When K2NaTa3O9 (space group P-3m1) is calculated with DFT (r2SCAN), the lattice parameter along the a axis is 5.623 Å and the c is 6.882 Å.
When the (010) surface of monoclinic ordered In0.8Ga0.2As0.6Sb0.4 (space group Cm, monoclinic) (4.4 Å slab) is calculated with SOGGA, the EA is 3.6 eV.
When CsRbS2 (space group Imm2) is calculated with r2SCAN+rVV10, the ΔE_f is -1.2 eV per atom.
When Zn6S5Se (space group C222) is calculated with DD-RSH-CAM, the calculated largest energy gap near the Fermi level is 3.726 eV and the calculated occupied-unoccupied gap is 3.726 eV.
When Hf2ZrIn3 (space group Cmmm) is calculated with DFT-PBEsol, the ΔE_f is -0.3 eV per atom.
We ran r2SCAN+D3(BJ) on an antimony substitutional on tin (Sb_Sn) in monoclinic HfSnS4 (space group C2/m, monoclinic) (1 of 6 replaced) and found that its lattice parameter along the a axis is 12.09 Å, its b lattice parameter is 3.632 Å, its c is 6.399 Å, its mean distance between the dopant and its 6 nearest neighbours is 2.571 Å and its relative change in volume per atom is 0.084 %.
When a silver substitutional on gold (Ag_Au) in cubic LaAuCu4 (space group F-43m, cubic) (1 of 4 replaced) is calculated with hybrid DFT (HSE06), the density of electronic states g(E) within roughly 0.4 eV on either side of the Fermi level is 0.382 states/eV per atom.
When an arsenic substitutional on oxygen (As_O) (next to 1 W) in huanzalaite (magnesium wolframate) (1 of 16 replaced) is calculated with DFT-PBEsol (remark: doubtful), the calculated largest energy gap near the Fermi level is 0.965 eV. As measured, undoped MgWO4 (wolframite, monoclinic, P2/c) has a band gap of 4.06 eV.
We ran hybrid DFT (HSE06) on a tantalum substitutional on niobium (Ta_Nb) in rhombohedral Hf3NbMo2N6 (space group R3, rhombohedral) (1 of 4 replaced) and found that its density of electronic states g(E) within roughly 0.4 eV on either side of the Fermi level is 0.207 states/eV per atom.
We ran vdW-DF-C09 on the (110) surface of orthorhombic lead hexafluorozirconate (space group Cmme, orthorhombic) (9.3 Å slab) and found that its calculated electronic band gap is 5.2 eV.
We ran DFT (LDA) on the (111) surface of cubic Sc2Ir6B (space group Fm-3m, cubic) (13.8 Å slab) and found that its vacuum work function is 5.0 eV.
When the (100) surface of orthorhombic lithium ozonide (space group Imm2, orthorhombic) (5.4 Å slab) is calculated with r2SCAN+rVV10, the EA is 4.9 eV.
When a silver substitutional on palladium (Ag_Pd) (next to 2 Fe, 2 Mn, 6 Ni and 2 Pd) in orthorhombic MnFePd2Ni4 (space group Pmm2, orthorhombic) (1 of 8 replaced) is calculated with DFT (r2SCAN), the density of electronic states g(E) within roughly 0.4 eV on either side of the Fermi level is 0.544 states/eV per atom, the spin polarization ratio near the Fermi energy is -49.42 %, the net spin magnetic moment per cell is 41.82 μ_B and the maximum spin magnetic moment on a single atom is 3.798 μ_B.
When the (010) surface of Cu2SiS3 (space group Fdd2) (11.0 Å film) is calculated with hybrid DFT (HSE06), the EA is 3.9 eV.
We ran DFT-PBEsol on monoclinic Cu4BeZnGe2Se6Te2 (space group Pm, monoclinic) and found that its Cu2ZnGeSe3Te–Cu2BeGeSe3Te mixing energy (Cm endmembers as reference) is 4.375 meV/atom.
We ran hybrid DFT (HSE06) on the (100) surface of tetragonal Cs2MgCl4 (space group I4/mmm, tetragonal) (5.1 Å slab) and found that its EA is 1.1 eV.
We ran hybrid DFT (HSE06) on Bi2O2Se (space group I4/mmm) and found that its calculated electronic band gap is 1.1 eV.
When the (11-20) surface of BaTa2O6 (space group P-31m) (10.7 Å film) is calculated with hybrid DFT (HSE06), the calculated minimum direct energy gap is 5.692 eV. In the lab, bulk BaTa2O6 (tetragonal, P4/mbm) shows a band gap of 3.8 eV.
When a neutral Si vacancy in HfPt2Si2 (space group I4/mmm) (25-atom cell) is calculated with MS1, the density of electronic states g(E) within roughly 0.4 eV on either side of the Fermi level is 0.492 states/eV per atom.
When a neutral Zr interstitial in Zr2Ru12Si7 (space group P-6) (42-atom cell) is calculated with hybrid DFT (HSE06), the density of electronic states g(E) within roughly 0.4 eV on either side of the Fermi level is 0.476 states/eV per atom.
We ran SevenNet-l3i5 (machine-learned potential) on the (010) surface of monoclinic CaAg3Ga3 (space group P21/m, monoclinic) (4.4 Å slab) and found that its surface formation energy is 0.6 J m⁻².
When the (100) surface of hashemite (barium chromate(VI)) (13.5 Å slab) is calculated with r2SCAN+rVV10+SOC, the EA is 3.0 eV.
When monoclinic ordered CsPbI1.75Cl1.25 (space group Pm, monoclinic) is calculated with DFT (r2SCAN) (remark: doubtful), the hole effective mass (harmonic mean over directions) is 1.434 m_e.
We ran DFT (LDA) on a neutral native gold interstitial (Au_i) in orthorhombic Au5Ag7 (space group Pmm2, orthorhombic) (36-atom simulation cell) (remark: doubtful) and found that its density of electronic states g(E) within roughly 0.4 eV on either side of the Fermi level is 0.253 states/eV per atom.